Simulation summary

Within DFT (r2SCAN), GaAlSc2N4 (space group C2/m, monoclinic) is found to have a low-frequency dielectric constant of 36.

rhombohedral FeBiO3 (space group R3c, rhombohedral) (uniaxial [0001] strain of -1%) was studied in hybrid DFT (HSE06), where its volume per atom equals 12 Å3/atom. Measurements on unstrained FeBiO3 (R3c) find a volume of 12.40 Å³/atom (10 K, diffraction).

Within SG4, FrK2F3 (space group P-3m1) is found to have a bulk modulus B of 26 GPa.

Within DFT (r2SCAN), Al2PAs (space group Pmc2_1, orthorhombic) (uniaxial [100] strain of +1%) (remark: without LO-TO splitting) is found to have a top zone-centre optical mode of 425 cm⁻¹.

Within TASK, BiLuO3 (space group R-3, rhombohedral) (P = 8 GPa) is found to have a computed VBM–CBM gap of 3.7 eV.

Within r2SCAN+rVV10, Nb3Se2Te4 (space group P3m1, trigonal) (P = 1 GPa) is found to have a lattice parameter a of 3.583 Å, a unit-cell edge length c of 20.64 Å, a density of 6.852 g cm⁻³, a mean distance to the closest neighbouring atom of 2.728 Å, a min. Te–1NN distance of 2.780 Å and a distance from Te to its farthest first-shell neighbor of 2.783 Å.

Within DFT-LDA, CuAgHgSiTe4 (space group I-4) is found to have a formation energy from the elements of -0.1 eV/atom.

Within DFT (PBEsol), Al2GaN3 (space group Imm2, orthorhombic) (P = 12 GPa) (remark: without LO-TO splitting) is found to have a top zone-centre optical mode of 773 cm⁻¹.